First-principles data

According to r2SCAN, the (102) surface of NdZnSbO [P4/nmm] has a surface energy of 0.58 J/m2.
At the r2SCAN+rVV10 level, luzonite-type InGa3P4 [P-43m] shows a net moment of 0.00 μB/atom.
At the TASK level, AlAgSeS [Cc] shows a calculated excess of the least direct gap over the band gap in TASK of 0.00 eV.
At the r2SCAN level, AlGa2InO6 [C2/c] shows an electronic permittivity by r2SCAN of 3.65.
At the perturbation theory (r2SCAN) level, InAgTeSe [I212121] shows an electronic permittivity, as AMSET was given it of 9.1.
At the r2SCAN, of the electrons alone, at long wavelengths level, Mg2VN3 [Cmc21] shows a birefringence of 0.109 and a refractive index of 2.385.
At the r2SCAN+rVV10, at 0 K, by one route level, Zn4MgSe5 [P3m1] shows a spontaneous polarisation of 57.4 μC/cm².
According to HSE06 with independent particles, at long wavelengths, InZn2NaTe4 [I-42m] has a long-wave birefringence by independent particles on HSE06's bands of 0.031 and a long-wave refractive index by independent particles on HSE06's bands of 2.55.
At the HSE06 with spin-orbit coupling where it matters, averaged at 300 K, over all directions level, AgZn2InS4 [I-4] shows a mean hole mass in HSE06 of 0.88 mₑ.
At the r2SCAN+rVV10 level, Cu2ZrSc3 [Fd-3m] shows a bulk modulus of 92 GPa.
At the r2SCAN level, baddeleyite-type tantalum oxynitride shows a volume of 10.7 Å³/atom. In experiments on it, the volume is 10.76 Å³/atom (diffraction).
At the HSE06 level, Nb6Sr14O29 [P1] shows a calculated least direct gap of 4.54 eV.